{"compound": "TaVC", "space_group": "P3m1", "method": "r²SCAN", "Debye temperature derived from elastic moduli [K]": 486.4}
{"compound": "antifluorite lithium selenide", "method": "RPBE", "reciprocal of the direction-averaged inverse hole effective mass [m_0]": 0.592}
{"compound": "rock-salt lithium iodide", "system": "external pressure of 1 GPa", "method": "r²SCAN", "cell parameter a [Å]": 5.914, "crystallographic density Dx [g cm⁻³]": 4.298, "⟨dNN⟩ [Å]": 2.957, "minimum first-shell coordination distance d_min of Li [Å]": 2.957, "distance from Li to its farthest first-shell neighbor [Å]": 2.957, "volumetric change [%]": -3.997, "experiment": "LiI (Fm-3m) at ambient pressure: density = 4.06 g/cm³ (activated scintillator); LiI (rock salt, Fm-3m) at ambient pressure: a = 6 Å (X-ray diffraction)"}
{"compound": "zinc-blende ZnS", "space_group": "#216", "method": "Stillinger-Weber (force field)", "cell volume per atom [A^3/atom]": 19.7, "experiment": "volume = 19.09 Å³/atom (diffraction)"}
{"compound": "TaNbC", "space_group": "#156", "method": "SevenNet-l3i5 (machine-learned potential)", "c44 [GPa]": 75.73, "ν_VRH": 0.332, "longitudinal sound velocity vl (polycrystalline) [km s⁻¹]": 5.638, "transverse wave speed cT in a polycrystalline solid [km s⁻¹]": 2.830, "Debye temperature derived from elastic moduli [K]": 390.3}
{"compound": "Ta3WC2", "space_group": "#156", "method": "PBEsol", "cell parameter a [Å]": 3.084, "c-axis length [Å]": 9.662, "crystallographic density Dx [g cm⁻³]": 15.67, "⟨dNN⟩ [Å]": 2.154}
{"compound": "BP (boron phosphide)", "space_group": "#187", "method": "PBEsol", "density of states N(E) averaged over approximately EF ± 0.2 eV [states/eV per atom]": 0.303, "average band velocity magnitude at EF [10⁵ m/s]": 14.22, "ΔE relative to the ZB phase [meV atom⁻¹]": 1227}
{"compound": "zinc-blende silicon carbide", "system": "external pressure of 6 GPa", "method": "HSE06@PBE", "calculated direct gap Eg,dir [eV]": 5.801, "experiment": "SiC (cubic, F-43m) at ambient pressure: smallest direct gap = 6.0 eV (300 K)"}
{"compound": "Zr2RuB", "space_group": "#194", "method": "PBEsol", "crystallographic density Dx [g cm⁻³]": 7.657, "⟨dNN⟩ [Å]": 2.474, "cell parameter a [Å]": 3.272, "c-axis length [Å]": 13.77, "average of the 6 shortest interatomic distances from the B site [Å]": 2.384}
{"compound": "TiAgCu2", "space_group": "#119", "system": "fixed TiAgAl2 cell", "method": "PBE", "density of states N(E) averaged over approximately EF ± 0.2 eV [states/eV per atom]": 0.948, "average band velocity magnitude at EF [10⁵ m/s]": 2.392, "near-EF spin polarization [%]": 31.95, "max. atomic spin moment ms [Bohr magnetons]": 0.585}
{"compound": "Ge5Si", "space_group": "#156", "method": "PBE0", "calculated band-gap energy [eV]": 1.65}
{"compound": "HfAu2Zn", "space_group": "#225", "method": "r²SCAN", "calculated band-gap energy [eV]": 0.00}
{"compound": "HfGe3O8", "space_group": "#71", "method": "PBEsol", "formation enthalpy [eV per atom]": -2.18}
{"compound": "rock-salt magnesium oxide", "system": "under biaxial strain of -1.2% in the (111) plane", "method": "GW (G₀W₀@PBE)", "calculated direct gap Eg,dir [eV]": 7.355, "experiment": "unstrained MgO (rock salt, Fm-3m): band gap = 7.7 eV"}
{"compound": "ZrSiC2", "space_group": "#160", "method": "PBEsol", "formation enthalpy [eV per atom]": 0.03}
{"compound": "CsCl-type PdCa", "space_group": "#221", "method": "r²SCAN", "remark": "doubtful", "bulk resistivity at room temperature [μΩ-cm]": 6.9}
{"compound": "fcc gold", "system": "under biaxial strain of +1% in the (001) plane", "method": "EAM (force field)", "cell volume per atom [A^3/atom]": 17.0, "experiment": "unstrained Au (Fm-3m): volume = 16.96 Å³/atom (diffraction)"}
{"compound": "antiperovskite Sr3PbO", "space_group": "Pm-3m", "method": "PBEsol", "crystallographic density Dx [g cm⁻³]": 6.002, "⟨dNN⟩ [Å]": 2.774, "cell parameter a [Å]": 5.123, "average of the 2 shortest interatomic distances from the Sr site [Å]": 2.562, "experiment": "a = 5.151 Å (cubic antiperovskite)"}
{"compound": "ZrRuPtSi2", "space_group": "#119", "method": "PET-OMat-S (machine-learned potential)", "remark": "without LO-TO splitting", "highest optical phonon frequency at Γ [cm^-1]": 532}
{"compound": "SnSi2", "space_group": "#156", "method": "PBE", "remark": "doubtful: the gap is so narrow that the bands may be crossed or inverted", "calculated band-gap energy [eV]": 0.02}
{"compound": "HfTa3Al2C2", "space_group": "#156", "method": "PBEsol", "bulk modulus [GPa]": 191}
{"compound": "PtK2", "space_group": "#225", "method": "PBEsol", "G_Hill [GPa]": 7.85, "E_Hill [GPa]": 20.39, "c11 [GPa]": 30.27, "c12 [GPa]": 10.15, "c44 [GPa]": 6.65}
{"compound": "TiSiC2", "space_group": "P3m1", "method": "LDA", "reciprocal of the direction-averaged inverse hole effective mass [m_0]": 0.300}
{"compound": "zinc-blende InSb", "space_group": "F-43m", "method": "PET-OMAD-S (machine-learned potential)", "ν_VRH": 0.293, "longitudinal sound velocity vl (polycrystalline) [km s⁻¹]": 3.749, "transverse wave speed cT in a polycrystalline solid [km s⁻¹]": 2.028, "Debye temperature derived from elastic moduli [K]": 206.8, "experiment": "Poisson's ratio = 0.298 (isotropic average of measured elastic constants), longitudinal speed of sound = 3.59 km/s (293 K), transverse speed of sound = 1.91 km/s (293 K), Debye temperature = 200 K (zincblende, from elastic constants)"}